Calculated properties

Task: estimate the HSE06 result for the (110) surface of TiGeO4 (space group C2/m) (7.0 Å film).
Answer: electron affinity 4.14 eV

Task: estimate the r2SCAN result for ordered SnS0.2Se0.8(110) surface (space group I4/mmm) (11.8 Å slab).
Answer: electron affinity 3.44 eV

Q: What does PBEsol give for InGa2N2As(11-20) surface (space group P3m1) (7.1 Å slab)?
A: The electron affinity is 4.49 eV.

Q: What does r2SCAN give for a (0001) thin film of trimagnesium dibismuthide (t ≈ 14 Å, outermost Bi atoms replaced with As)?
A: The electron affinity is 4.82 eV.

Q: What does HLE16 give for CsMgTlCl6(11-20) surface (space group P312) (6.6 Å slab)?
A: The electron affinity is 6.71 eV.

Task: estimate the HSE06 result for La2CoRhO6(11-20) surface (space group R-3) (8.4 Å slab) (remark: doubtful).
Answer: electron affinity 4.42 eV

Q: What does HSEsol give for an isolated sheet of HgTeSe2 (space group C2/m) (1 layer thick)?
A: The electron affinity is 3.72 eV.

Q: What does HSE06+D3 give for an isolated sheet of ZrGeSSe3 (space group Cmc2_1) (1 layer thick)?
A: The electron affinity is 3.82 eV.

Task: estimate the HSE03 result for an isolated sheet of LiSnBr3.
Answer: electron affinity 3.48 eV

Q: What does sX-LDA give for strontium nitride hydride(10-10) surface (space group R-3m) (5.4 Å slab)?
A: The electron affinity is 2.28 eV.

Task: estimate the LAK result for the (010) surface of SnGe2SeTe2 (space group Cm) (6.3 Å film).
Answer: electron affinity 4.11 eV

Task: estimate the r2SCAN result for a neutral Zn vacancy in a sheet of ZnBr2 (36-atom cell).
Answer: electron affinity 5.60 eV

Q: What does PBEsol give for SrB2C2(100) surface (space group P4/mbm) (10.8 Å slab)?
A: The electron affinity is 4.09 eV.

Task: estimate the HSE06 result for the (100) surface of Ti2Te3 (space group C2/m) (6.0 Å film).
Answer: electron affinity 4.26 eV

Q: What does PBEsol give for Cs2AuBr7(100) surface (space group I4/mmm) (15.9 Å slab)?
A: The electron affinity is 5.13 eV.

Q: What does r2SCAN+rVV10 give for Cd3ZnSe3Te(010) surface (space group Cm) (6.4 Å slab)?
A: The electron affinity is 3.81 eV.

Q: What does BLYP give for Cu2AsCl(11-20) surface (space group P3m1) (5.0 Å slab)?
A: The electron affinity is 4.38 eV.

Task: estimate the r2SCAN result for an As atom occupying a S lattice site (site 2 of 2) in a sheet of ZrS2I2 (1 in every 12 substituted).
Answer: electron affinity 5.09 eV

Q: What does rVV10 give for an isolated sheet of zirconium(IV) selenide (space group R-3m) (4 ML)?
A: The electron affinity is 5.42 eV.
In experiments on ZrSe2 (P-3m1), the electron affinity is 5.02 eV ((001) face, photoemission threshold minus known band gap).

Task: estimate the HSE12 result for CsRbTe3(110) surface (space group Cmc2_1) (6.8 Å slab).
Answer: electron affinity 2.26 eV

Q: What does HSE06 give for Tl2TiCl2Br4(110) surface (space group C2/m) (11.5 Å slab)?
A: The electron affinity is 4.56 eV.

Q: What does HSE06 give for CsAuTeSe2(001) surface (space group C2/c) (14.5 Å slab)?
A: The electron affinity is 3.02 eV.

Q: What does WC give for InGa2As2Sb(010) surface (space group Cm) (6.3 Å slab)?
A: The electron affinity is 4.53 eV.

Task: estimate the HSE06 result for CsKCd2Sb2(11-20) surface (space group P-3m1) (7.2 Å slab).
Answer: electron affinity 3.00 eV